Simulation summary

- tetragonal Ge2 Mo1 Ni2 Pd1 [P4mm, #99]: rMS-RPBEl (remark: doubtful: it includes the strain energy of another functional's geometry) formation energy -0.3 eV/atom
- argutite (GeO₂), under +5.4% shear between [001] and [100]: SOGGA static dielectric constant 14; vs expt.: unstrained GeO2 (P42/mnm): static permittivity 14.5 (single crystal, in the basal plane, infrared reflectance)
- tetragonal Al3 As1 P2 [I-4m2, #119]: vdW-DF-cx (remark: doubtful: it includes the strain energy of another functional's geometry) formation energy -0.6 eV/atom
- tetragonal Al1 Cu2 Ir1 [I4/mmm, #139]: r2SCAN meta-GGA formation energy -0.3 eV/atom
- In8P7As [P3m1]: r2SCAN meta-GGA mean electron effective mass 0.07 m_e
- tetragonal Bi1 Ir2 Sb1 Ti2 [P-4m2, #115]: DFT (PBEsol) calculated band gap 0.8 eV
- trigonal Be1 Pb1 S4 Zn2 [P3m1, #156]: DFT-LDA hole mass (harmonic mean over directions) 0.743 m_e
- rhombohedral Au2 Sb1 Sn1 [R-3m, #166], (11-20) biaxial strain, ε = +1.5%: r2SCAN meta-GGA (remark: without LO-TO splitting) highest zone-center phonon frequency 118 cm-1